Computed values

vanadium tungsten carbide (V3WC4) in P4/mmm / HSEsol / B0 375 GPa
barium hafnium sulfide (BaHfS3) in R-3 / revTPSS / electron band mass 0.89 mₑ
2H-InAgO2 / r2SCAN+SOC / calculated minimum direct band gap 1.504 eV [experiment: InAgO2 (3-layer polytype, R-3m): smallest direct gap = 3.0 eV (powder, diffuse reflectance)]
MgGeP2 in I-42d, +1% biaxial strain in the (001) plane / PBEsol+D3 / harmonic mean of the directional hole effective masses 0.271 mₑ / total energy per atom referenced to zero strain 0.839 meV/atom / avg. in-plane stress (+ = tension) 0.637 GPa
Ti-W-Co compound TiW3Co8 in P-4m2 / DFT-PBEsol / N(E) within ~0.4 eV of EF 1.537 states/eV per atom / spin polarization near the Fermi level -9.13 % / largest atomic spin magnetic moment 0.348 μ_B
Co-Pt-Ni-Al compound CoPtNi3Al3 in Amm2, +1.5% (010) biaxial strain / DFT-r2SCAN / N(E) within ~0.2 eV of EF 0.596 states/eV per atom / total energy per atom referenced to zero strain 5.963 meV/atom / avg. in-plane stress (+ = tension) 5.172 GPa
GdLa2O4Cl in P4/mmm / DFT-PBEsol / net magnetic moment μ 0.9 μB/atom
manganese zinc tungsten oxide (MnZn2WO6) in P1, 120° spin-spiral state / PBEsol+U / largest atomic spin magnetic moment 4.046 μ_B / energy relative to the ferromagnetically initialized state -9.540 meV per Mn atom
Co6Al in R-3 / DFT-PBEsol / net magnetic moment μ 1.3 μB/atom
Cd2Hg2SSe3 in P3m1 / DFT-PBEsol / minimum optical phonon frequency ω_min at the Γ point (imaginary modes negative) 20.17 cm^-1
zirconium titanium chromium nitride (Zr2Ti2CrN5) in Cm, parallel magnetic moments / sX-LDA / largest atomic spin magnetic moment 3.037 μ_B
barium bismuth nitride (Ba6Bi3N2) in I4/mmm, uniaxial [110] strain of +2% / vdW-DF2 / N(E) within ~0.4 eV of EF 1.241 states/eV per atom
Pb2Zn2SeTe3 in P3m1 / r2SCAN-L (remark: doubtful: it includes the strain energy of another functional's geometry) / formation energy per atom -0.3 eV per atom
strontium copper palladium phosphide (Sr2CuPd3P4) in P-4m2, +3% (001) biaxial strain / DFT-HSE06 / calculated energy gap 0.0 eV
Zr-V compound ZrV3 in P4/nmm / DFT-PBEsol / B0 134 GPa
silver vanadium fluoride (AgVF6) in R-3 / PET-MAD-S 1.6+D3(BJ) (machine-learned potential) / cell volume per atom 13 Å3/atom
SnCl2F in I4/mmm, at a pressure of 2 GPa / HSE06+BSE / lowest direct exciton binding energy 0.582 eV / first bright exciton energy EX 2.297 eV
MnGeTe3 in R-3, spin polarization neglected / r2SCAN+rVV10 / N(E) within ~0.4 eV of EF 1.163 states/eV per atom
Co-Ag-Ru compound Co4AgRu5 in P4/mmm, uniaxial [100] strain of -2% / PBEsol+DMFT / max. long-lived d moment (PM state) 0.435 μ_B / maximum short-time (τ = 0) d-shell moment 1.585 μ_B / quasiparticle mass enhancement 1.544
C7H6BrN3O4S2 in P1 / rVV10 (remark: doubtful: the cell isn't fully relaxed) / electron band mass 3.87 mₑ
HfNb2Ga4 in Immm / DFT-r2SCAN / formation energy per atom -0.4 eV per atom
SrTiN2O8 in C2/c, -3.6% biaxial strain parallel to (100), zero out-of-plane strain / GLLB-SC / calculated minimum direct band gap 4.094 eV
Ti-Cu compound Ti2Cu7 in Fmmm / EAM (force field) / minimum optical phonon frequency ω_min at the Γ point (imaginary modes negative) 66.52 cm^-1
Cd5MgSSe5 in P3m1 / DFT-PBEsol / C13 38.26 GPa / C33 82.08 GPa / C44 13.04 GPa / median of the optical transition energies 4.708 eV / Poisson's ratio (Voigt–Reuss–Hill average) 0.369 / vL (polycrystal) 3.755 km/s
InAl3As3Sb in Amm2 / DFT-r2SCAN / formation energy per atom -0.5 eV per atom
2H beta-GaSe, uniaxial [0001] strain of +0.5% / TASK / median of the optical transition energies 5.990 eV
Cu-Ni-Pt compound CuNiPt2 in P-1 / DFT-PBEsol / minimum optical phonon frequency ω_min at the Γ point (imaginary modes negative) 74.90 cm^-1
Ti-Co-Pt-Zn compound TiCoPtZn in F-43m / DFT-r2SCAN (remark: not the ground state) / cell volume per atom 14 Å3/atom
Sr-Cu-Ga compound SrCuGa in P63/mmc / PET-OMAD-S (machine-learned potential) / formation energy per atom -0.3 eV per atom
BaCoSeSO8 in Cm, uud state / BEEF-vdW / calculated energy gap 0.6 eV
Cs2NbBr4I2 in I4/mmm / PBEsol+SOC (remark: doubtful: a missing or small moment may come from starting with too little spin, or none) / N(E) within ~0.2 eV of EF 1.088 states/eV per atom
ordered Hg0.75Mg0.25S in Amm2 / DFT-r2SCAN / cell volume per atom 25 Å3/atom